Task: estimate the DFT (PBEsol) result for CuPdPtS3 in Imm2 (compare: mixture).
Answer: band gap calculated with the PBEsol functional 0.00 eV

Q: What does DFT (PBEsol) give for NiV4S8 in C2/m?
A: The average volume per atom is 14.9 Å³ per atom.

Task: estimate the r2SCAN+rVV10 result for Sr2CuAlO4 in P21/m.
Answer: D_calc 4.82 g/cc, energy relative to the most stable decomposition products 75 meV per atom and E_coh 5.57 eV atom⁻¹

Task: estimate the DD-r2SCANH with spin-orbit coupling result for ZnP2O6 in C2.
Answer: calculated E_gap 10.17 eV

Q: What does HSE06 hybrid DFT give for Na2CuP in Cmcm?
A: The average volume per atom is 19.8 Å³ per atom.
Measurements on Na2CuP (Cmcm) find a volume of 20.05 Å³/atom (diffraction).

Task: estimate the r2SCAN+U result for Ac2MnPdO6 in P21/c.
Answer: D_calc 8.99 g/cc

Task: estimate the r2SCAN+rVV10 result for Tl2Au3Se2Br in C2/m.
Answer: ΔH_f -0.27 eV atom⁻¹

Task: estimate the DFT (PBE) result for Cr2Ta4O13 in C2/m.
Answer: average volume per atom 15.5 Å³ per atom

Q: What does r2SCAN meta-GGA give for SrCu2GeSe4 in Ama2?
A: The D_calc is 4.81 g/cc and the E_coh is 3.64 eV atom⁻¹.
Experimentally, SrCu2GeSe4 (Ama2) has a density of 5.279 g/cm³ (orthorhombic, single crystal, from X-ray cell).

Q: What does DFT (PBE) give for perovskite NdTiO2N?
A: The average volume per atom is 12.1 Å³ per atom.

Q: What does r2SCAN meta-GGA give for LaAgAu in C2/m?
A: The bulk modulus is 73 GPa.

Task: estimate the r2SCAN meta-GGA result for YNpIr3In in P-3m1.
Answer: maximum atomic magnetic moment μ_max 3.49 μ_B, spontaneous magnetization 0.00 T, Fermi-level spin polarization magnitude 0.0 % and energy advantage of parallel spin alignment over the best alternative arrangement -22.3 meV per magnetic atom